lanthanum gadolinium oxide (La3GdO6) (P3m1, No. 156); MACE-MPA-0 (machine-learned potential); elastic constant C44: 54.16 GPa
strontium hafnium manganese oxide (Sr2HfMnO6) (P4/mmm, No. 123); MACE-MPA-0 (machine-learned potential) (remark: not the ground state); elastic constant C44: 85.45 GPa
TiNbCN (P4/mmm); PET-MAD-S 1.6 (machine-learned potential); elastic constant C44: 126.3 GPa; Poisson's ratio (Hill average): 0.234; longitudinal speed of sound in a polycrystal: 8.444 km/s; transverse speed of sound in a polycrystal: 4.973 km/s; elastic Debye temperature: 749.1 K; vs observed: TiNbCN (alloy, Fm-3m): Poisson's ratio 0.22 (sound velocity)
titanium (Ti) (Fm-3m, No. 225); r2SCAN meta-GGA; elastic constant C44: 65.23 GPa; Poisson's ratio (Hill average): 0.341; longitudinal speed of sound in a polycrystal: 5.999 km/s; transverse speed of sound in a polycrystal: 2.950 km/s; elastic Debye temperature: 381.0 K; vs observed: Ti (P63/mmc): Poisson's ratio 0.34 (>99% purity), longitudinal speed of sound 6100 m/s, or 6.1 km/s (typical value); Ti (phase not stated): transverse speed of sound 3125 m/s (polycrystal, 293 K, isotropic, unbounded solid); Ti (α, P63/mmc): Debye temperature 420 K (calorimetric)